Computed values

We ran DFT (r2SCAN) on BiGaO3 (R-3, No. 148) and found that its calculated E_g is 3.57 eV. When LiAl(SeO4)2 (C2/m, No. 12) is calculated with hybrid DFT (HSE06), the calculated E_g is 5.21 eV. Experiment gives ZnAl2Se4 (I-4) a band gap of 3.52 eV (13 K, optical energy gap). When ZnAl2Se4 (Fd-3m, No. 227) is calculated with DFT (r2SCAN), the calculated E_g is 2.13 eV. When TiNbO4 (C2/m) is calculated with r2SCAN+U, the calculated E_g is 0.09 eV.